| crystal | symmetry | case | method | remark | V/N [Å³ per atom] | experiment |
|---|---|---|---|---|---|---|
| monoclinic AgAsO3 | C2/m | - | DFT-PBEsol | - | 12.2 | AgAsO3 (Pca21): volume 13.57 Å³/atom (diffraction) |
| trigonal Hg2Zn4S3Se3 | P3m1 | uniaxial [0001] strain of -1% | DFT-PBEsol | - | 22.6 | - |
| CsRbK2Au2Sb2 | Pm | -1% biaxial strain in the (001) plane | DFT-PBEsol | - | 35.6 | - |
| triclinic Ag2GaBSSe3 | P1 | - | PET-OMat-S (machine-learned potential) | - | 21.7 | - |
| rock-salt lead(II) selenide | Fm-3m | - | HSEsol | - | 28.3 | volume 28.71 Å³/atom (diffraction) |
| tetragonal TaTi5Rh2 | P-4m2 | - | DFT-PBEsol | - | 15.5 | - |
| tetragonal VFe2ZnN | P4/mmm | - | optB88-vdW | not the ground state; doubtful | 11.0 | - |
| orthorhombic La2Ag3AuSi4 | C222 | under 1.5 GPa | PET-MAD-S 1.6 (machine-learned potential) | - | 19.2 | - |
| Mg2Pb2SSe3 | P3m1 | - | DFT-PBEsol | - | 30.6 | - |
| rhombohedral BaPdZnIn | R3m | - | DFT-r2SCAN | - | 26.9 | - |
| monoclinic SnSi4O9 | C2 | - | MACE-MPA-0 (machine-learned potential) | - | 11.5 | - |
| rhombohedral Nb2Ni3Co | R-3m | - | MACE-MPA-0 (machine-learned potential) | - | 13.0 | - |
| rhombohedral CdHg3S3Se | R3m | - | DFT-r2SCAN | - | 26.7 | - |
| orthorhombic ordered Sn0.125Si0.875 | Pmm2 | under 1.5 GPa | DFT-r2SCAN | - | 21.3 | - |
| monoclinic MgZnSi2P4 | Cm | - | DFT-PBEsol | - | 19.8 | - |
| cubic TiCu2Al | Fm-3m | - | vdW-DF3-opt2 | - | 13.3 | volume 13.66 Å³/atom (diffraction) |
| monoclinic ZrTiSe3S3 | Pm | - | optB88-vdW | - | 22.0 | - |
| BaLu2ZnSe5 | I4/mcm | - | DFT-PBEsol | - | 23.7 | - |
| tetragonal Cs2MgSiTe4 | I-42m | - | DFT (LDA) | - | 35.3 | - |
| In2Ga2AsSb3 | Pmm2 | +1% biaxial strain in the (100) plane | SevenNet-0 (machine-learned potential) | - | 31.8 | - |
| tetragonal Zn2SnGeP4 | I-4 | - | DFT-r2SCAN | - | 21.2 | - |
| hexagonal Co9Ni2Ir | P-62m | - | SOGGA11 | - | 11.8 | - |
| triclinic Zn2SiGePAs3 | P1 | - | PET-OMat-S (machine-learned potential) | - | 22.1 | - |
| Hg2Pd3 | C2/m | - | DFT-PBEsol | - | 16.4 | - |